Computed values

Sr2TiRuO6 (I4/m, #87) was studied in DFT (PBE), where its magnetization M equals 0.20 μB/atom.
Within DFT (PBE), ZrTiN2 (P4/mmm, #123) (-0.8% biaxial strain in the (001) plane) is found to have a density of states within about 0.2 eV of the Fermi energy of 0.419 states/eV per atom, a mean Fermi velocity ⟨vF⟩ of 7.266 10⁵ m/s, an energy difference ΔE with respect to the unstrained lattice of 2.849 meV per atom and a ⟨σ∥⟩ (tension positive) of -5.212 GPa.
Ge9Si7 (P3m1, #156) (+1.5% biaxial strain in the (10-10) plane, other dimensions held) was studied in DFT (PBE), where its energy difference ΔE with respect to the unstrained lattice equals 5.081 meV per atom and its ⟨σ∥⟩ (tension positive) equals 2.527 GPa.
Within rigid-ion Morse (force field), lithium niobate-type zinc metagermanate (-2% biaxial strain in the (0001) plane) is found to have an energy difference ΔE with respect to the unstrained lattice of 11.80 meV per atom and a ⟨σ∥⟩ (tension positive) of -10.27 GPa.
LaPbAlTiO6 (F-43m, #216) (+2% uniaxial strain along [001]) was studied in HSEsol, where its calculated bandgap equals 3.71 eV.
Hf3TiAl2C2 (P-3m1) (+0.75% biaxial strain in the (0001) plane) was studied in DFT (PBEsol), where its average volume per atom equals 15.8 Å^3/atom.
Within PBE+D2, In2SeS (P-3m1, #164) is found to have a calculated direct band gap of 0.551 eV.
Within RPBE+D3, a sheet of GeSSe (+1.6% biaxial strain in its plane) (remark: doubtful) is found to have an ionisation energy of 5.78 eV.
Within EAM (force field), Fe3PtCo4 (P4/mmm) is found to have a bulk modulus of 216 GPa.
Within DFT (PBE), a freestanding sheet of tin disulfide (-0.8% uniaxial strain along a shortest lattice vector) is found to have an ionisation energy of 6.77 eV.
KBiZr2O6 (I-42m, #121) (at 4.5 GPa) was studied in DFT (LDA), where its length of lattice vector a equals 5.585 Å, its c-axis lattice parameter equals 8.280 Å, its mass density equals 6.771 g/cc, its mean NN distance equals 2.154 Å and its average nearest-neighbor distance at the 4-coordinate Bi site equals 2.340 Å.
rock salt zinc oxide (Fm-3m, #225) (-1% uniaxial strain along [110]) was studied in PBEsol+D3, where its calculated bandgap equals 1.22 eV. When unstrained ZnO (P63mc) is measured, the band gap is 3.37 eV (300 K).
TiP-type zirconium monophosphide was studied in rSCAN, where its calculated bandgap equals 0.00 eV.
Li2SrSnS4 (I-42m, #121) (+2.4% uniaxial strain along [100], other dimensions held) was studied in PBE+D3(BJ) (remark: doubtful), where its average electron effective mass equals 0.77 m_0.
AlTaO4 (P-4m2) was studied in DFT (PBEsol), where its formation energy from the elements equals -2.84 eV per atom.
octalithium plumbate (R-3, #148) was studied in DFT (PBE), where its mass density equals 4.167 g/cc, its mean NN distance equals 1.947 Å, its length of lattice vector a equals 5.591 Å, its c-axis lattice parameter equals 15.84 Å and its average nearest-neighbor distance at the 6-coordinate Pb site equals 2.226 Å. Experiment gives Li8PbO6 (R-3) a = 5.543, c = 15.63 Å (diffraction).
Within r²SCAN+rVV10, SnSb2O6 (R3, #146) is found to have an average electron effective mass of 1.18 m_0.
ZrPt3Si3Ge (Pm, #6) (-1% biaxial strain in the (001) plane) was studied in DFT (PBEsol), where its longest center-to-vertex distance in the Zr coordination polyhedron equals 3.337 Å and its strain component in the direction normal to (001) equals 1.375 %.
WAsI (P-6m2, #187) was studied in rev-vdW-DF2, where its average volume per atom equals 21.4 Å^3/atom.
Within rev-vdW-DF2, PAsO4 (Pnma) (-3% biaxial strain in the (100) plane) is found to have an energy difference ΔE with respect to the unstrained lattice of 11.40 meV per atom and a ⟨σ∥⟩ (tension positive) of -4.711 GPa.
delafossite InCuO2 (at 1.5 GPa) was studied in mBJ, where its average electron effective mass equals 0.60 m_0.
Within PBE+D3(BJ), NbSe2 (P-3m1) (on the lattice of NbS2) is found to have an elastic constant C13 of 63.38 GPa, an elastic constant C33 of 187.8 GPa, an elastic constant C44 of 68.49 GPa and a ν_VRH of 0.242.
Mg2TiSiO6 (R3) was studied in DFT (LDA) (remark: doubtful), where its lowest zone-centre optic mode frequency (negative when imaginary) equals 253.7 cm-1.
HfTiN2 (P-6m2, #187) was studied in PW91, where its density of states within about 0.2 eV of the Fermi energy equals 0.284 states/eV per atom.